orthorhombic Pb$_3$SeTe$_2$ [Immm, No. 71], -1% (001) biaxial strain by HSE06 => lattice constant a 4.475 Å, lattice constant b 6.356 Å, lattice constant c 13.68 Å, mass per unit volume 8.161 g/cc, ⟨d$_{NN}$⟩ 3.138 Å, minimum first-shell distance around Se 3.093 Å
rhombohedral ScSb$_3$Se$_6$ [R3m, No. 160] by r2SCAN+D3(BJ) => lattice constant a 3.979 Å, lattice constant c 57.63 Å, mass per unit volume 5.574 g/cc, ⟨d$_{NN}$⟩ 2.770 Å
orthorhombic Na$_4$Ag$_2$PSb [Amm2, No. 38] by r2SCAN => lattice constant a 5.640 Å, lattice constant b 8.955 Å, lattice constant c 7.565 Å, mass per unit volume 4.002 g/cc, ⟨d$_{NN}$⟩ 2.786 Å
chalcopyrite AgAlS2 [I-42d], +1.2% biaxial strain in the (110) plane by r2SCAN => lattice constant a 5.725 Å, lattice constant c 10.46 Å, mass per unit volume 3.854 g/cc, ⟨d$_{NN}$⟩ 2.338 Å, minimum first-shell distance around Ag 2.569 Å, distance from Ag to its farthest first-shell neighbor 2.581 Å [expt.: unstrained AgAlS2 (chalcopyrite, I-42d): a = 5.707, c = 10.28 Å (298 K), density 3.94 g/cm³]
tetragonal VAu$_4$ [I4/mmm, No. 139], -3% (001) biaxial strain by r2SCAN => lattice constant a 2.767 Å, lattice constant c 21.44 Å, mass per unit volume 16.97 g/cc, ⟨d$_{NN}$⟩ 2.756 Å, minimum first-shell distance around Au 2.749 Å, distance from Au to its farthest first-shell neighbor 3.013 Å
tetragonal Ti$_6$Ga$_2$C [P4/mmm, No. 123], [001] axis strained uniaxially by -1% by r2SCAN => lattice constant a 4.139 Å, lattice constant c 7.899 Å, mass per unit volume 5.384 g/cc, ⟨d$_{NN}$⟩ 2.407 Å, minimum first-shell distance around C 2.069 Å, distance from C to its farthest first-shell neighbor 2.102 Å
trigonal TiMo$_3$Si$_2$C$_6$ [P3m1, No. 156], [0001] axis strained uniaxially by -0.75% by r2SCAN => lattice constant a 3.166 Å, lattice constant c 16.53 Å, mass per unit volume 5.368 g/cc, ⟨d$_{NN}$⟩ 1.949 Å, minimum first-shell distance around Ti 1.977 Å, distance from Ti to its farthest first-shell neighbor 2.118 Å
1T-SiTe$_2$ by r2SCAN+rVV10 => lattice constant a 3.784 Å, lattice constant c 6.759 Å, mass per unit volume 5.612 g/cc, ⟨d$_{NN}$⟩ 2.714 Å [expt.: SiTe2 (CdI2 type, P-3m1): density 4.39 g/cm³ (pycnometry)]
monoclinic Ti$_2$MoAl$_2$ [C2/m, No. 12] by r2SCAN => lattice constant a 12.92 Å, lattice constant b 4.427 Å, lattice constant c 2.834 Å, mass per unit volume 5.135 g/cc, ⟨d$_{NN}$⟩ 2.631 Å, conventional-cell β 101.5 °
MgB2GeN4 [I-42m] by r2SCAN => lattice constant a 4.014 Å, lattice constant c 8.406 Å, mass per unit volume 4.281 g/cc, ⟨d$_{NN}$⟩ 1.713 Å, minimum first-shell distance around B 1.651 Å, distance from B to its farthest first-shell neighbor 1.651 Å
rhombohedral Ra$_2$AsI [R-3m, No. 166] by r2SCAN => lattice constant a 4.982 Å, lattice constant c 25.79 Å, mass per unit volume 5.877 g/cc, ⟨d$_{NN}$⟩ 3.486 Å, minimum first-shell distance around As 3.367 Å, distance from As to its farthest first-shell neighbor 3.367 Å
orthorhombic Ga$_3$AlP$_2$As$_2$ [Amm2, No. 38] by r2SCAN => lattice constant a 3.936 Å, lattice constant b 7.866 Å, lattice constant c 11.12 Å, mass per unit volume 4.320 g/cc, ⟨d$_{NN}$⟩ 2.395 Å
monoclinic GaAl$_3$P$_3$Sb [Cm, No. 8] by r2SCAN => lattice constant a 14.81 Å, lattice constant b 3.981 Å, lattice constant c 6.895 Å, mass per unit volume 3.368 g/cc, ⟨d$_{NN}$⟩ 2.409 Å, conventional-cell β 117.6 °
tetragonal LaAu$_2$Ge$_2$ [I4/mmm, No. 139] by r2SCAN => lattice constant a 4.465 Å, lattice constant c 10.51 Å, mass per unit volume 10.75 g/cc, ⟨d$_{NN}$⟩ 2.718 Å [expt.: a = 4.422, c = 10.45 Å (ThCr2Si2-type tetragonal, 300 K, powder XRD)]
2H delafossite CuGaO$_2$ by r2SCAN => lattice constant a 2.973 Å, lattice constant c 11.46 Å, mass per unit volume 6.254 g/cc, ⟨d$_{NN}$⟩ 1.890 Å [expt.: CuGaO2 (R-3m): density 6.034 g/cm³ (X-ray)]
trigonal Li$_2$TiN$_2$ [P-3m1, No. 164], [1-100] axis strained uniaxially by +1.2% by r2SCAN => lattice constant a 3.091 Å, lattice constant c 5.356 Å, mass per unit volume 3.388 g/cc, ⟨d$_{NN}$⟩ 1.993 Å, minimum first-shell distance around Ti 2.103 Å, distance from Ti to its farthest first-shell neighbor 2.124 Å
monoclinic In$_3$GaP$_3$As [Pm, No. 6], -2.25% (001) biaxial strain by HSE06 => lattice constant a 5.713 Å, lattice constant b 4.030 Å, lattice constant c 8.405 Å, mass per unit volume 4.994 g/cc, ⟨d$_{NN}$⟩ 2.455 Å, minimum first-shell distance around In 2.512 Å
orthorhombic InGa$_2$AlAs$_4$ [Pmm2, No. 25], +2.4% (100) biaxial strain by HSE06 => lattice constant a 4.035 Å, lattice constant b 4.187 Å, lattice constant c 11.89 Å, mass per unit volume 4.803 g/cc, ⟨d$_{NN}$⟩ 2.508 Å, minimum first-shell distance around In 2.632 Å
monoclinic YAgSe$_2$ [C2/m, No. 12], +1% (010) biaxial strain by r2SCAN => lattice constant a 15.73 Å, lattice constant b 4.164 Å, lattice constant c 7.290 Å, mass per unit volume 5.536 g/cc, ⟨d$_{NN}$⟩ 2.709 Å, minimum first-shell distance around Y 2.869 Å [expt.: unstrained YAgSe2 (orthorhombic, AgErSe2 type, P212121): density 5.79 g/cm³ (X-ray density)]
orthorhombic SO$_2$Cl$_2$ [Fdd2, No. 43], at p = 6 GPa by r2SCAN+D3(BJ) => lattice constant a 9.188 Å, lattice constant b 12.95 Å, lattice constant c 5.551 Å, mass per unit volume 2.716 g/cc, ⟨d$_{NN}$⟩ 1.644 Å, minimum first-shell distance around Cl 1.981 Å
AlB2P2As [I-4m2], +1% biaxial strain in the (001) plane by r2SCAN => lattice constant a 3.485 Å, lattice constant c 15.13 Å, mass per unit volume 3.352 g/cc, ⟨d$_{NN}$⟩ 2.101 Å, minimum first-shell distance around Al 2.310 Å, distance from Al to its farthest first-shell neighbor 2.310 Å
orthorhombic Ga$_3$NP$_2$ [Imm2, No. 44], +0.8% (001) biaxial strain by PBEsol => lattice constant a 3.654 Å, lattice constant b 11.02 Å, lattice constant c 5.042 Å, mass per unit volume 4.664 g/cc, ⟨d$_{NN}$⟩ 2.102 Å, minimum first-shell distance around Ga 1.962 Å
trigonal TiMoSi$_3$C$_5$ [P3m1, No. 156], -1% (0001) biaxial strain by r2SCAN => lattice constant a 3.103 Å, lattice constant c 13.48 Å, mass per unit volume 4.258 g/cc, ⟨d$_{NN}$⟩ 1.911 Å, minimum first-shell distance around C 1.875 Å, distance from C to its farthest first-shell neighbor 2.121 Å
tetragonal TiTa$_2$Ru$_5$Al$_2$ [P4/mmm, No. 123] by r2SCAN => lattice constant a 3.091 Å, lattice constant c 15.24 Å, mass per unit volume 11.05 g/cc, ⟨d$_{NN}$⟩ 2.630 Å
orthorhombic PdSb$_2$ [Pnnm, No. 58], [010] axis strained uniaxially by -2.4% by r2SCAN => lattice constant a 5.443 Å, lattice constant b 6.423 Å, lattice constant c 4.067 Å, mass per unit volume 8.175 g/cc, ⟨d$_{NN}$⟩ 2.636 Å, minimum first-shell distance around Sb 2.636 Å [expt.: unstrained PdSb2 (pyrite, Pa-3): density 8.625 g/cm³ (298 K)]
trigonal TiSn$_3$S$_5$Se$_3$ [P3m1, No. 156] by rVV10 => lattice constant a 3.736 Å, lattice constant c 23.85 Å, mass per unit volume 4.615 g/cc, ⟨d$_{NN}$⟩ 2.628 Å
rock-salt TiN, +2% (111) biaxial strain by r2SCAN => lattice constant a 4.272 Å, mass per unit volume 5.277 g/cc, ⟨d$_{NN}$⟩ 2.136 Å, minimum first-shell distance around N 2.136 Å, distance from N to its farthest first-shell neighbor 2.136 Å, strain perpendicular to the (111) plane -1.267 % [expt.: unstrained TiN (Fm-3m): a = 4.24 Å; unstrained TiN (cubic (fcc), Fm-3m): density 5.4 g/cm³]
trigonal Ga$_2$AlP$_3$ [P3m1, No. 156], -1% (0001) biaxial strain by r2SCAN => lattice constant a 3.821 Å, lattice constant c 9.494 Å, mass per unit volume 3.588 g/cc, ⟨d$_{NN}$⟩ 2.347 Å, minimum first-shell distance around Al 2.347 Å, distance from Al to its farthest first-shell neighbor 2.365 Å
InGaB2N4 [I-42m] by r2SCAN => lattice constant a 4.088 Å, lattice constant c 8.834 Å, mass per unit volume 5.899 g/cc, ⟨d$_{NN}$⟩ 1.750 Å, minimum first-shell distance around B 1.666 Å, distance from B to its farthest first-shell neighbor 1.666 Å
chalcopyrite MgSiAs$_2$ [I-42d, No. 122] by PBEsol => lattice constant a 5.937 Å, lattice constant c 10.62 Å, mass per unit volume 3.590 g/cc, ⟨d$_{NN}$⟩ 2.425 Å [expt.: a = 5.908, c = 10.6 Å]
tetragonal Ti$_4$Cr [I4/m, No. 87], -3% (001) biaxial strain by PBEsol => lattice constant a 6.872 Å, lattice constant c 3.144 Å, mass per unit volume 5.445 g/cc, ⟨d$_{NN}$⟩ 2.544 Å, minimum first-shell distance around Cr 2.544 Å, distance from Cr to its farthest first-shell neighbor 2.544 Å
CdAgPt2In2 [P-4m2] by r2SCAN (remark: doubtful: the k-mesh, or the interpolation on it, may be too coarse) => lattice constant a 4.459 Å, lattice constant c 6.437 Å